First-principles data

We ran HSE on Na4(O2)3 [Cc, #9] and found that its size of the largest magnetic moment inside any oxygen atomic sphere is 0.29 Bohr magnetons.
When ZrB12H12 [C2/c, #15] is calculated with HSE, the size of the largest magnetic moment inside any zirconium atomic sphere is 0.72 Bohr magnetons.
We ran HSE on Mg2Mn3O8 [P6_3mc, #186] and found that its size of the largest magnetic moment inside any manganese atomic sphere is 2.62 Bohr magnetons.
We ran HSE on cuprous chromite [C2/m, #12] and found that its size of the largest magnetic moment inside any chromium atomic sphere is 2.47 Bohr magnetons. In experiments on CuCrO2 (R-3m), the ordered moment is 2.8 μB (single crystal, for Cr, 5 K, neutron diffraction).
We ran HSE on Ba4AsSe3 [I4/mmm, #139] and found that its size of the largest magnetic moment inside any arsenic atomic sphere is 0.59 Bohr magnetons.
We ran HSE on ZnPt2RhO6 [Cmmm] and found that its size of the largest magnetic moment inside any rhodium atomic sphere is 0.25 Bohr magnetons.
When Cu2Ti3Nb(PO4)6 [R3, #146] is calculated with HSE, the size of the largest magnetic moment inside any titanium atomic sphere is 0.69 Bohr magnetons.
When CsMo(SO4)2 [P-3, #147] is calculated with HSE, the size of the largest magnetic moment inside any molybdenum atomic sphere is 1.79 Bohr magnetons.
We ran HSE on Li8Mn4O11 [P1, #1] and found that its size of the largest magnetic moment inside any manganese atomic sphere is 3.16 Bohr magnetons.
We ran HSE on graftonite-type manganese(II) phosphate and found that its size of the largest magnetic moment inside any manganese atomic sphere is 4.22 Bohr magnetons.
When Zn2CrF6 [P2_1/c, #14] is calculated with HSE, the size of the largest magnetic moment inside any chromium atomic sphere is 3.14 Bohr magnetons.
When Cs2IrCl2F4 [I4/mmm, #139] is calculated with HSE, the size of the largest magnetic moment inside any iridium atomic sphere is 0.55 Bohr magnetons.
When Eu3MnO6 [R-3] is calculated with HSE, the size of the largest magnetic moment inside any europium atomic sphere is 6.14 Bohr magnetons and the size of the largest magnetic moment inside any manganese atomic sphere is 2.95 Bohr magnetons.
When Al2CrO5 [C2/c] is calculated with HSE, the size of the largest magnetic moment inside any chromium atomic sphere is 1.73 Bohr magnetons.
We ran HSE on AgMgPdF6 [C2/c, #15] and found that its size of the largest magnetic moment inside any palladium atomic sphere is 0.63 Bohr magnetons and its size of the largest magnetic moment inside any fluorine atomic sphere is 0.11 Bohr magnetons.
We ran HSE on Ti3Pd2Cu2As4 [Pm, #6] and found that its size of the largest magnetic moment inside any titanium atomic sphere is 0.68 Bohr magnetons.
We ran HSE on TbIG (terbium iron garnet) (remark: 4f moments left out) and found that its size of the largest magnetic moment inside any iron atomic sphere is 4.03 Bohr magnetons.
We ran HSE on Sc2HfVO6 [R3, #146] and found that its size of the largest magnetic moment inside any vanadium atomic sphere is 2.23 Bohr magnetons.
We ran HSE on NaCuRhF6 [P42nm] and found that its size of the largest magnetic moment inside any copper atomic sphere is 0.84 Bohr magnetons.
We ran HSE on SrNiCoF6 [P-31c, #163] and found that its size of the largest magnetic moment inside any cobalt atomic sphere is 2.66 Bohr magnetons and its size of the largest magnetic moment inside any nickel atomic sphere is 1.76 Bohr magnetons.
When scandium chromite [P2_13, #198] is calculated with HSE, the size of the largest magnetic moment inside any chromium atomic sphere is 2.46 Bohr magnetons. As measured, ScCrO3 (Pnma) has an ordered moment of 2.7 μB (for Cr, 1.5 K, neutron powder diffraction).
We ran HSE on FeAsO2Cl [P21/m] and found that its size of the largest magnetic moment inside any iron atomic sphere is 3.50 Bohr magnetons.
When RbZnVF6 [Imma] is calculated with HSE, the size of the largest magnetic moment inside any vanadium atomic sphere is 1.53 Bohr magnetons.
When MgMn3I8 [R-3m, #166] is calculated with HSE, the size of the largest magnetic moment inside any manganese atomic sphere is 4.63 Bohr magnetons.
We ran HSE on Li3Ag2Cl6 [C2/m, #12] and found that its size of the largest magnetic moment inside any silver atomic sphere is 0.21 Bohr magnetons.
When Rb2KCeBr6 [P2_1/c, #14] is calculated with HSE, the size of the largest magnetic moment inside any cerium atomic sphere is 0.99 Bohr magnetons.
We ran HSE on Ba3Fe2Ga2Al2O12 [P2_1, #4] and found that its size of the largest magnetic moment inside any iron atomic sphere is 3.80 Bohr magnetons and its size of the largest magnetic moment inside any oxygen atomic sphere is 0.16 Bohr magnetons.
We ran HSE on MnGa2MoO8 [Cmmm] and found that its size of the largest magnetic moment inside any manganese atomic sphere is 2.61 Bohr magnetons.
When Mn2FeV3(PO4)6 [P1, #1] is calculated with HSE, the size of the largest magnetic moment inside any manganese atomic sphere is 4.33 Bohr magnetons, the size of the largest magnetic moment inside any iron atomic sphere is 4.04 Bohr magnetons and the size of the largest magnetic moment inside any vanadium atomic sphere is 1.51 Bohr magnetons.
When HgMnSbI6 [P312, #149] is calculated with HSE, the size of the largest magnetic moment inside any manganese atomic sphere is 4.59 Bohr magnetons and the size of the largest magnetic moment inside any mercury atomic sphere is 0.27 Bohr magnetons.
We ran HSE on V4O7F5 [P1, #1] and found that its size of the largest magnetic moment inside any vanadium atomic sphere is 0.71 Bohr magnetons.
We ran HSE on Li4MnPdO6 [C2, #5] and found that its size of the largest magnetic moment inside any manganese atomic sphere is 2.65 Bohr magnetons.